First-principles data

Formula, Space group, experiment, Functional, V/N [Å³/atom]
monoclinic Mg8SSeTe6, Pm, -, HSE06, 31.2
cubic LiOsPbTa, F-43m, -, WC, 16.3
tetragonal AgGaPd2Sr, I-4m2, -, PET-OMAD-S (machine-learned potential), 20.3
Hg4SnS4Te, R3m, -, r²SCAN, 23.0
TiTa3Si2, Fmm2, -, PBEsol, 15.6
tetragonal Ge3IrLa, I4mm, -, LDA, 19.2
hexagonal LiMgP, P6_3mc, -, PET-OMat-S (machine-learned potential), 18.2
RuRhAu2, I-4m2, -, HSE06, 15.3
orthorhombic AsIn4PSb2, Amm2, -, HISS, 30.3
rhombohedral FrI2Tl, R-3m, -, mBEEF, 54.5
orthorhombic Cd2GaPd, Fmmm, -, HSE06, 18.3
orthorhombic Al2AsGa2N2Sb, Pmm2, -, HSE06, 18.3
ZnNiP, P4/nmm, -, OFR2, 12.9
monoclinic Hf3N4, C2/m, Hf3N4 (I-43d): volume 10.75 Å³/atom (diffraction), mBEEF, 12.9
cubic AuMg2Ni, Fm-3m, -, SCAN+rVV10, 14.9
Cd4Zn2SSe5, P3m1, -, Stillinger-Weber (force field), 25.5